Simulation summary

- rh-In2O3: PET-OMAD-S+D3(BJ) (machine-learned potential) volume 12.6 Å³ per atom; vs experiment: volume 12.61 Å³/atom (diffraction)
- Ga2AlAs2Sb (Imm2), -0.75% uniaxial strain along [100]: DFT-PBEsol volume 24.6 Å³ per atom